Computed values

compound, space group, system, theory, remark, result, observed
tetragonal Cu2PdH2, "I4/mmm, no. 139", on the lattice of Li2PdH2, r2SCAN, -, calculated band gap 0.00 eV, -
cubic KNa3F4, "Pm-3m, no. 221", -, r2SCAN, -, calculated band gap 6.42 eV, -
Ba, Im-3m, -, PBEsol, -, resistivity at 300 K 30.3 μΩ cm, "resistivity = 33.2 μΩ cm (polycrystal, 293 K, handbook value)"
InAlPAs, Pmm2, -1% biaxial strain in the (001) plane, PBEsol, -, longest distance from Al to its first shell of neighbours 2.451 Å; strain normal to the (001) plane 1.084 %, -
hexagonal ZrMoNb2N4, "P-6m2, no. 187", -, PET-OMAD-S (machine-learned potential), -, volume 10.6 Å³ per atom, -
cristobalite-type BAsO4, -, -, PBEsol, -, elastic constant C33 106.2 GPa; elastic constant C44 49.09 GPa; Poisson's ratio (Hill average) 0.189; longitudinal speed of sound in a polycrystal 5.470 km/s; transverse speed of sound in a polycrystal 3.388 km/s; elastic Debye temperature 491.2 K, -
cubic CdZn3O4, "P-43m, no. 215", on the lattice of MgZn3O4, PBEsol, -, calculated smallest direct gap 0.292 eV, "CdZn3O4 (alloy, P63mc): band gap = 2.46 eV (film, near-band-edge luminescence)"
Sr2GaTaO6, I4/m, -, HSE06@PBE, -, calculated smallest direct gap 6.051 eV, -
tetragonal KLiBr2, "P4/mmm, no. 123", -, r2SCAN, -, hole mass (harmonic mean over directions) 1.176 m_e, -
tetragonal Al4As3Sb, "I-42m, no. 121", -, PET-OMAD-S (machine-learned potential), without LO-TO splitting, top optical phonon 361 cm⁻¹, -
tetragonal TiMoN, "I41md, no. 109", on the lattice of WMoN, PBEsol, -, resistivity at 300 K 67.4 μΩ cm, -
NaCl-type YSe, -, -, PBEsol, doubtful, electron-phonon coupling constant λ 0.778, -